{"compound": "tetragonal ordered Sn0.25Si0.25Ge0.5", "space_group": "P-4m2", "method": "HSE06", "remark": "doubtful: the step to a band edge, which was taken from another method's bands, may not hold here", "computed bandgap [eV]": 0.60}
{"compound": "tetragonal Sr2MgMoO6 (strontium magnesium molybdenum oxide)", "space_group": "I4/m", "system": "uniaxially strained by -2.4% along [100]", "method": "HSEsol", "computed bandgap [eV]": 3.58, "measured": "unstrained Sr2MgMoO6 (I4/m): band gap 2.7 eV (powder, diffuse reflectance)"}
{"compound": "trigonal MgAl2CGe", "space_group": "P3m1", "system": "at p = 4.5 GPa", "method": "WC", "computed bandgap [eV]": 0.00}
{"compound": "Cd4S3Se", "space_group": "P-43m", "system": "+1% uniaxial strain along [110]", "method": "PBE", "computed bandgap [eV]": 0.84}
{"compound": "monoclinic NbVWS8", "space_group": "Cm", "system": "at p = 2 GPa", "method": "r2SCAN+D3(BJ)", "computed bandgap [eV]": 0.00}
{"compound": "tetragonal ordered Hf0.5Ti0.5O2", "space_group": "P-4m2", "method": "GW (G0W0 from LDA)", "computed bandgap [eV]": 3.94, "measured": "Hf0.5Ti0.5O2 (orthorhombic, Pbcn): optical gap 3.42 eV (film, annealed, indirect allowed transition, XPS Hf:Ti 0.38:0.62, optical absorption)"}
{"compound": "orthorhombic ordered Ge0.25Si0.75O2", "space_group": "Cmmm", "method": "GW (G0W0 from PBEsol)", "computed bandgap [eV]": 6.22}
{"compound": "hexagonal ordered Ti2In0.5Al0.5P", "space_group": "P-6m2", "method": "TPSS", "computed bandgap [eV]": 0.00}